{"formula": "scheelite-type NaO4I", "case": "+1% biaxial strain parallel to (001)", "xc": "r2SCAN meta-GGA", "calculated band gap Eg [eV]": 2.47}
{"formula": "sodium fluorotitanate", "sg": "P-31m", "case": "fixed Ag2TiF6 cell", "xc": "DD-PBE0", "calculated lowest direct band-gap energy E_dir [eV]": 10.45}
{"formula": "TaFe2", "sg": "Fd-3m", "xc": "HSE06 hybrid DFT", "lowest ω_opt(Γ) (< 0 if imaginary) [1/cm]": 112.0}
{"formula": "Mn8Sn", "sg": "I4/mmm", "case": "+2% uniaxial strain along [001]", "xc": "DFT (PBEsol)", "calculated band gap Eg [eV]": 0.00}
{"formula": "In2AlGaTe4", "sg": "Cm", "xc": "r2SCAN meta-GGA", "remark": "doubtful: it includes the strain energy of another functional's geometry", "E_form [eV per atom]": -0.37}
{"formula": "C38H40Cl6N6O2S2", "sg": "P-1", "case": "under an applied pressure of 0.5 GPa", "xc": "rVV10", "b lattice parameter [Å]": 9.645, "c lattice constant [Å]": 13.83, "density ρ [g/cc]": 1.538, "average nearest-neighbour interatomic distance [Å]": 1.205, "minimum first-shell distance around Cl [Å]": 1.781, "longest Cl–X distance (X = first-shell neighbor) [Å]": 1.790, "experiment": "C38H40Cl6N6O2S2 (P-1): a = 8.365, b = 10.028, c = 14.09 Å (single crystal, 173 K, single-crystal X-ray diffraction, on the paper's own axes)"}
{"formula": "AgAu2Sb", "sg": "P4/mmm", "case": "on the lattice of InAu2Sb", "xc": "r²SCAN-L", "remark": "doubtful", "density of states within about 0.2 eV of the Fermi energy [states/eV per atom]": 0.361, "⟨vF⟩ [10⁵ m/s]": 10.55}
{"formula": "Nb3Co2Cu2", "sg": "I4/mmm", "case": "under an applied pressure of 3 GPa", "xc": "DFT (PBEsol)", "spin polarization near EF [%]": -13.10}
{"formula": "TlVN2", "sg": "Fd-3m", "xc": "DFT (PBEsol)", "remark": "without LO-TO splitting", "ω_max(Γ) [1/cm]": 1090}
{"formula": "MnGaGe", "sg": "P4/nmm", "case": "-1% biaxial strain parallel to (001)", "xc": "DFT (PBEsol)", "calculated band gap Eg [eV]": 0.00}
{"formula": "GeBiSbTe4", "case": "atomically thin sheet", "xc": "sX-LDA", "remark": "doubtful", "IP [eV]": 5.62}
{"formula": "In3GaSe4", "sg": "R3m", "case": "-1% biaxial strain parallel to (0001)", "xc": "HSE06+D3", "calculated lowest direct band-gap energy E_dir [eV]": 1.526, "E_strain [meV per atom]": 2.123, "average in-plane normal stress (+ tensile, − compressive) [GPa]": -1.095}
{"formula": "Ti2Co7", "sg": "Fmmm", "xc": "DFT-LDA", "total magnetic moment per atom [μB/atom]": 0.78}
{"formula": "selenium", "sg": "C2221", "case": "+0.5% uniaxial strain parallel to [100]", "xc": "r²SCAN+D3(BJ)", "remark": "doubtful: it relaxed to a cell whose proportions differ from the given one's by over 8%", "volume [A^3/atom]": 29.1, "experiment": "unstrained Se (P21/c): volume = 30.13 Å³/atom (diffraction)"}
{"formula": "C6H2B2Cl2S4", "sg": "P-1", "case": "under an applied pressure of 2 GPa", "xc": "rVV10", "remark": "doubtful: two programs disagree under rVV10", "electron effective mass m* [m_e]": 1.33}
{"formula": "PdAgCuS4", "sg": "Imma", "case": "at 1.5 GPa", "xc": "PBEsol+DMFT", "largest local d moment surviving at long times in the paramagnet [μ_B]": 0.039, "largest instantaneous d-shell magnetic moment [μ_B]": 0.993, "ratio of the quasiparticle effective mass to the band mass": 1.020}
{"formula": "Y3PdIn5", "sg": "P-62m", "xc": "HSE06 hybrid DFT", "compression modulus [GPa]": 76}
{"formula": "IrCuAl2", "sg": "Cmme", "case": "under an applied pressure of 1.5 GPa", "xc": "HSE06 hybrid DFT", "density of states within about 0.2 eV of the Fermi energy [states/eV per atom]": 0.048}
{"formula": "rock salt lead(II) selenide", "case": "under an applied pressure of 2 GPa", "xc": "B3PW91", "volume [A^3/atom]": 28.6, "experiment": "PbSe (Fm-3m) at ambient pressure: volume = 28.67 Å³/atom (298 K, diffraction)"}
{"formula": "Ti3Bi2Sb", "sg": "Cmcm", "xc": "DFT (PBEsol)", "remark": "without LO-TO splitting", "ω_max(Γ) [1/cm]": 261}
{"formula": "Cs2MnF2I4", "sg": "I4/mmm", "xc": "HSE06 hybrid DFT", "total magnetic moment per atom [μB/atom]": 0.33}
{"formula": "selenium(IV) oxide", "sg": "Pmc21", "case": "+1.5% biaxial strain parallel to (100)", "xc": "r²SCAN+D3(BJ)", "median energy of optical excitations [eV]": 7.232, "E_strain [meV per atom]": 0.525, "average in-plane normal stress (+ tensile, − compressive) [GPa]": 0.814}
{"formula": "Ga7AlAs2Sb6", "sg": "Pm", "case": "+2.4% biaxial strain in the (001) plane, other dimensions held", "xc": "DFT-LDA", "E_strain [meV per atom]": 11.90, "average in-plane normal stress (+ tensile, − compressive) [GPa]": 2.847}
{"formula": "SrLiP", "sg": "P63/mmc", "case": "fixed SrLiAs cell", "xc": "MACE-MPA-0 (machine-learned potential)", "elastic stiffness c44 [GPa]": 25.99, "polycrystalline Poisson's ratio ν (Hill average)": 0.211, "aggregate compressional wave velocity VP [km/s]": 4.986, "polycrystalline transverse sound velocity [km/s]": 3.019, "Debye temperature ΘD from the average sound velocity [K]": 344.9}